First-principles data

Crystal, Space group, Case, Theory, Energy of formation [eV/atom], experiment
Ta8Si4BiSb3, No. 97, -, r²SCAN, 0.3, -
InZr, No. 123, -, r²SCAN, -0.4, -
Sn2MgCa2Li2Te6, No. 166, -, r²SCAN, -1.1, -
Au11PtTa3Ti17C16, No. 164, -, r²SCAN, -0.8, -
Tl2CS3, C2/c, -, r2SCAN+rVV10, -0.1, "Tl2CS3 (phase not stated): formation enthalpy = -87.9 kJ/mol, or -0.152 eV/atom (298 K)"
trivanadium silicide, No. 86, no spin, r²SCAN, -0.4, "V3Si (Pm-3n): formation enthalpy = -163.3 kJ/mol (powder, 298.15 K, fluorine bomb combustion calorimetry)"
Au2Rh2NbTi2, No. 139, -, r²SCAN, -0.5, -
AlLiC, No. 216, -, r²SCAN, -0.2, -
Ca4HfO6, R-3c, -, r²SCAN, -3.3, -
BiAl40N39, Cm, -, r²SCAN, -1.5, -
LiNi16Si24Te8, R-3m, -, r²SCAN, -0.3, -
Sr2ScTaO6, P21/c, -, PBE0, -3.3, -
InGaS3, P61, -, r²SCAN, -0.8, -
BeTa4Si3As4, No. 111, -, r²SCAN, -0.5, -
Ir23La10, No. 164, -, r²SCAN, -0.7, -
Bi3Pb7Te8, No. 164, -, r²SCAN, -0.4, -